DFT results

When Ti4MoC2N3 (R3m) is calculated with PBEsol, the enthalpy of formation is -1.31 eV/atom.
We ran PBE on CaZnO$_{2}$ (P$\bar{6}$m2, No. 187) (remark: without LO-TO splitting) and found that its top zone-centre optical mode is 497 cm-1.
We ran r2SCAN on SrIn$_{2}$ (P6/mmm, No. 191) and found that its enthalpy of formation is -0.54 eV/atom.
We ran r²SCAN+rVV10 on Cr$_{2}$OSCl$_{2}$ (Pmm2, No. 25) and found that its hole effective mass (harmonic mean over directions) is 0.946 mₑ and its largest single-site spin moment (m$_{max}$) is 3.068 μB.
When HfSi5N8 (Pm) is calculated with GLLB-SC, the hole effective mass (harmonic mean over directions) is 1.373 mₑ.
When ordered W$_{0.5}$Mo$_{0.5}$S$_{2}$ (P$\bar{6}$m2, No. 187) (biaxial ε$_{∥}$ = +2.4%, (0001) plane) is calculated with PBEsol+SOC, the m$_{e}$* is 0.61 mₑ.
When Al$_{3}$NPAs (P3m1, No. 156) is calculated with r2SCAN, the elastic modulus C$_{44}$ is 45.12 GPa, the isotropic Poisson ratio (VRH) is 0.302, the H$_{V}$ (empirical estimate) is 6.841 GPa, the aggregate compressional wave velocity V$_{P}$ is 7.113 km/s, the v$_{t}$ (polycrystal) is 3.788 km/s and the Debye temperature from elastic wave velocities is 484.4 K.
When ZrSnS3Se (P3m1) (-2.4% biaxial strain in the (0001) plane) is calculated with HSE06, the theoretical smallest valence-to-conduction band gap at the same k-point is 1.962 eV.
When Y4Sb2Te3 (P-43m) is calculated with SCAN (remark: doubtful: the gap is so narrow that the bands may be crossed or inverted), the theoretical smallest valence-to-conduction band gap at the same k-point is 0.099 eV.
We ran PBE0 on rock-salt strontium monoxide (Fm$\bar{3}$m, No. 225) and found that its theoretical bandgap is 5.62 eV. As measured, it has a band gap of 5.8 eV.
When Pb$_{3}$TeO$_{6}$ (Cmcm, No. 63) is calculated with r2SCAN (remark: doubtful: it includes the strain energy of another functional's geometry), the enthalpy of formation is -1.18 eV/atom.
When ZrTi$_{5}$N$_{6}$ (C2/m, No. 12) is calculated with PBE, the enthalpy of formation is -1.71 eV/atom.
We ran vdW-DF on Sc3GaO6 (R3) (+1.5% biaxial strain in the (11-20) plane) (remark: doubtful) and found that its m$_{e}$* is 1.80 mₑ.
We ran PBE on Mg$_{4}$ReN$_{4}$ (P$\bar{4}$3m, No. 215) (remark: doubtful: it includes the strain energy of another functional's geometry) and found that its enthalpy of formation is 0.14 eV/atom.
When rock-salt ZrC (Fm-3m) (at 20 GPa) is calculated with PBEsol, the lattice parameter along the a axis is 4.559 Å, the density ρ is 7.236 g/cc, the mean nearest-neighbour distance is 2.280 Å, the minimum first-shell coordination distance d$_{min}$ of C is 2.280 Å, the longest C–X distance (X = first-shell neighbor) is 2.280 Å and the relative volume change is -7.062 %. When ZrC (Fm-3m) at ambient pressure is measured, a = 4.696 Å (polycrystal, 97.3% dense, XRD with Si internal standard) and the density is 6.63 g/cm³ (298 K).
When ordered Hf$_{0.25}$Ti$_{0.75}$O$_{2}$ (Pmmm, No. 47) is calculated with HSE06, the theoretical bandgap is 3.26 eV.